{"compound": "Na₂MnScO₃F", "space_group": "R3m", "method": "r2SCAN+U", "cell volume per atom [A^3/atom]": 12.1}
{"compound": "NbBO₄", "space_group": "I4₁/a", "lab value": "NbBO4 (I41/amd): volume = 8.81 Å³/atom (diffraction)", "method": "r2SCAN+rVV10", "cell volume per atom [A^3/atom]": 8.1}
{"compound": "SrLaC3", "space_group": "I213", "method": "r²SCAN", "cell volume per atom [A^3/atom]": 17.7}
{"compound": "MnCu₄Sb₂", "space_group": "R3̄m", "method": "r2SCAN+rVV10", "cell volume per atom [A^3/atom]": 16.4}
{"compound": "Rb₃Ru₄P₅", "space_group": "Im3̄m", "method": "r2SCAN+rVV10", "cell volume per atom [A^3/atom]": 23.3}
{"compound": "EuAgBi", "space_group": "P63/mmc", "lab value": "volume = 27.94 Å³/atom (diffraction)", "method": "r²SCAN", "cell volume per atom [A^3/atom]": 28.6}
{"compound": "La₃Mg₄Cd₄", "space_group": "R3̄m", "method": "r²SCAN", "cell volume per atom [A^3/atom]": 26.5}
{"compound": "AlCrO2(OH)2", "space_group": "Pmc21", "method": "GGA-PBE", "cell volume per atom [A^3/atom]": 7.9}